First-principles data

PBEsol predicts that trigonal titanium tantalum nitride TiTaN (No. 156) (on the lattice of TiWN) has a resistivity–mean free path product in the basal plane of 23.90 10⁻¹⁶ Ω m² and a ρ0λ along c of 17.95 10⁻¹⁶ Ω m².
Experiment gives GeO2 (P42/mnm) a band gap of 4.6 eV (rutile, single crystal, spectroscopic ellipsometry). PBE0 gives rutile GeO2 (P42/mnm) a computed smallest direct gap of 4.336 eV.
PBEsol gives Na2Te (Fm-3m) (at 6 GPa) (remark: without LO-TO splitting) a top zone-centre optical mode of 209 1/cm.
WC predicts that LiBGeO4 (I-4) has an electron effective mass m* of 0.58 m0.
Experiment gives Cd (P63/mmc) at ambient pressure a volume of 21.59 Å³/atom (diffraction). SevenNet-0 (machine-learned potential) gives hcp Cd (P63/mmc) (at 1 GPa) an atomic volume of 22.4 Å^3/atom.
PBEsol gives TiAgCu2 (I-4m2) a direction-averaged ρλ of 11.01 10⁻¹⁶ Ω m², a resistivity–mean free path product in the basal plane of 9.100 10⁻¹⁶ Ω m², a ρ0λ along c of 19.01 10⁻¹⁶ Ω m², a ν_VRH of 0.365, a polycrystalline longitudinal sound velocity of 4.931 km/s and a transverse wave speed cT in a polycrystalline solid of 2.276 km/s.
PBEsol predicts that VNbCN (P3m1) has a K0 of 321 GPa.
HSE06@PBE predicts that Ca3BN3 (P4/mmm) (-2.4% biaxial strain in the (001) plane) has a computed smallest direct gap of 1.625 eV.